DFT results

| formula | symmetry | case | theory | remark | result | experiment |
|---|---|---|---|---|---|---|
| ZrTi₃O₈ | No. 21 | under biaxial strain of +0.8% in the (010) plane | r²SCAN | doubtful | hole eff. mass (directional harmonic avg.) 2.293 m₀ | - |
| CdMnTe₂ | No. 8 | under biaxial strain of +1.5% in the (001) plane, other dimensions fixed | PBEsol0 | - | maximum spin magnetic moment on a single atom 4.446 μB | - |
| fluorite-type PtSn₂ | - | - | PBE | - | V/N 23.4 Å^3/atom | volume 22.19 Å³/atom (diffraction) |
| 4H-carborundum | - | - | GLLB-SC | - | calculated bandgap 3.64 eV | band gap 3.23 eV (4H, indirect) |
| Ta2NbN3 | R32 | +1.6% biaxial strain in the (10-10) plane | PBE0+D3(BJ)-ATM | - | calculated bandgap 0.00 eV | - |
| body-centered cubic elemental lead | - | - | optB86b-vdW | - | D(E) averaged from about 0.2 eV below to about 0.2 eV above EF 0.589 states/eV per atom; average Fermi velocity 12.99 10⁵ m/s | - |
| SrSnS₃ | No. 186 | - | r²SCAN | doubtful | conduction-band effective mass 0.71 m₀ | - |
| ilmenite-type MgGeO3 | R-3 | on the lattice of MgCoO3 | PBE | - | Voigt–Reuss–Hill shear modulus 104.7 GPa; Young's modulus E in the Hill approximation 267.7 GPa; elastic tensor component C11 382.7 GPa; elastic tensor component C12 157.6 GPa; elastic tensor component C13 107.4 GPa | - |
| RhCo | No. 187 | under biaxial strain of +3% in the (0001) plane | PET-OMat-S (machine-learned potential) | without LO-TO splitting | highest phonon wavenumber at q = 0 (without LO–TO splitting) 255 cm-1 | - |
| BaSeO₃ (barium selenite) | No. 11 | cell parameters taken from SrSeO₃ | PET-MAD-S 1.6 (machine-learned potential) | - | bulk elastic modulus 95 GPa | - |
| In2SeS | R3m | - | LDA | - | V/N 26.1 Å^3/atom | - |
| LaGdO₃ (lanthanum gadolinium oxide) | No. 156 | under biaxial strain of +2% in the (0001) plane | PBE | - | net magnetization 1.40 μ_B/atom | - |